DFT results

Task: estimate the HISS result for Mn₂CaP₂ (P3̄m1, #164) (-0.75% axial strain in the [0001] direction) (remark: doubtful).
Answer: average volume per atom 21 Å3/atom

Q: What does HISS give for Ag₂Nb₃ (Fmmm, #69)?
A: The average volume per atom is 18 Å3/atom.

Task: estimate the HSE06 result for AgHg2BSe2S2 (Pmn21).
Answer: average volume per atom 22 Å3/atom

Q: What does PBEsol give for ZnMg₅O₆ (P3̄m1, #164) ((0001)-plane biaxial strain: +1.5%)?
A: The average volume per atom is 10 Å3/atom.

Q: What does vdW-DF3-opt2 give for GePb₈C (R3m, #160)?
A: The average volume per atom is 35 Å3/atom.

Q: What does PET-OMat-S (machine-learned potential) give for Au₄LaSr (Cmmm, #65)?
A: The average volume per atom is 26 Å3/atom.

Measurements on P (Cmce) find a volume of 19.03 Å³/atom (293 K, diffraction).
Task: estimate the HSE06+D3 result for phosphorus (R3̄m, #166).
Answer: average volume per atom 29 Å3/atom

Q: What does SOGGA give for Sc2RuPt (P4/mmm)?
A: The average volume per atom is 16 Å3/atom.

Task: estimate the PBEsol result for Al5PAs3Sb (R3m).
Answer: average volume per atom 24 Å3/atom

Task: estimate the PBEsol result for TaSiBi (P4/nmm, #129).
Answer: average volume per atom 19 Å3/atom

Task: estimate the LDA result for ordered PbSe₀.₅Te₀.₅ (P6̄m2, #187).
Answer: average volume per atom 37 Å3/atom

Task: estimate the r2SCAN+rVV10 result for GeZr2S3Se3 (P3m1) (-1.5% biaxial strain in the (10-10) plane).
Answer: average volume per atom 23 Å3/atom

Q: What does PET-OMat-S (machine-learned potential) give for PbGe₃Se₂Te₂ (Cm, #8)?
A: The average volume per atom is 28 Å3/atom.

Experiment gives Bi2CuO4 (P4/ncc) a volume of 14.96 Å³/atom (75 K, diffraction).
Q: What does SevenNet-0 (machine-learned potential) give for Bi2CuO4 (P4/ncc) (remark: not the ground state)?
A: The average volume per atom is 16 Å3/atom.

Task: estimate the LDA result for MgCaSe₂ (R3̄m, #166).
Answer: average volume per atom 22 Å3/atom

Q: What does PET-MAD-S 1.6 (machine-learned potential) give for In₂NAs (P3m1, #156) ((101̄0)-plane biaxial strain: +3%)?
A: The average volume per atom is 22 Å3/atom.